DFT results

GGA-PBE run on CGePbSn [P-4m2, tetragonal] (remark: doubtful) finished: density of states within about 0.2 eV of the Fermi level = 0.213 states/eV per atom
LDA run on cubic strontium titanate, uniaxial [111] strain of -3% finished: computed band gap = 1.68 eV [observed: unstrained SrTiO3 (perovskite, Pm-3m): band gap 3.3 eV]
PW91 run on NiAs-type molybdenum mononitride, uniaxial [1-100] strain of -0.75% finished: density of states within about 0.2 eV of the Fermi level = 0.465 states/eV per atom, mean Fermi velocity = 6.962 10⁵ m/s
GGA-PBEsol run on ordered Cd0.5Zn0.5F2 [Cmmm, orthorhombic], uniaxial [100] strain of -3% finished: volume = 13.3 Å³ per atom
GFN1-xTB (tight binding) run on hexagonal graphite (carbon), (0001) in-plane biaxial strain of +1% (remark: without LO-TO splitting) finished: highest zone-center phonon frequency = 1365 cm⁻¹ [observed: unstrained C (hexagonal graphite, P63/mmc): highest zone-centre phonon 1588 cm⁻¹ (infrared spectroscopy)]
HSE06@PBE run on cubic aluminum arsenide, P = 2 GPa finished: computed band gap = 2.11 eV [observed: AlAs (F-43m) at ambient pressure: band gap 2.16 eV]
PET-OMAD-S+D3(BJ) (machine-learned potential) run on ordered AlSe0.5S0.5 [R3m, rhombohedral] finished: formation energy = -0.74 eV per atom
revPBE run on Hf3S3Se5Ta, atomically thin sheet finished: density of states within about 0.2 eV of the Fermi level = 0.280 states/eV per atom
SCAN run on rocksalt titanium nitride finished: density of states within about 0.2 eV of the Fermi level = 0.406 states/eV per atom, mean Fermi velocity = 7.346 10⁵ m/s
r²SCAN run on GeSb2SeTe3, atomically thin sheet (remark: doubtful) finished: ionization potential = 4.63 eV
PET-OMat-S (machine-learned potential) run on AlAsBSb [R3m, rhombohedral] finished: lowest optical phonon at the zone centre (negative if imaginary) = 76.08 cm⁻¹
r²SCAN run on Ti2W3 [Fmmm, orthorhombic], (010) in-plane biaxial strain of -2.25% finished: density of states within about 0.2 eV of the Fermi level = 1.022 states/eV per atom, energy relative to the unstrained cell = 18.26 meV/atom, mean in-plane stress, positive in tension = -8.210 GPa
PBE+U run on Li4Cr5Sn3O16 [Cm] finished: formation energy = -2.23 eV per atom
GGA-PBEsol run on Ag2Al3Co [P3m1, trigonal], in the ferromagnetic phase finished: density of states within about 0.4 eV of the Fermi level = 0.573 states/eV per atom, spin polarisation near the Fermi level = -29.56 %, largest spin moment on one atom = 1.062 μB
r²SCAN run on AlAs4B4N [R3m, rhombohedral] finished: formation energy = -0.33 eV per atom
GGA-PBE run on ordered BaZr0.5Ti0.5O3 [P4/mmm, tetragonal], uniaxial [110] strain of +1.2% finished: lattice constant a = 4.167 Å, lattice constant c = 8.201 Å, density = 5.945 g/cm³, mean distance to the nearest neighbour = 2.200 Å, shortest distance from O to its first shell of neighbours = 1.954 Å, longest distance from O to its first shell of neighbours = 2.147 Å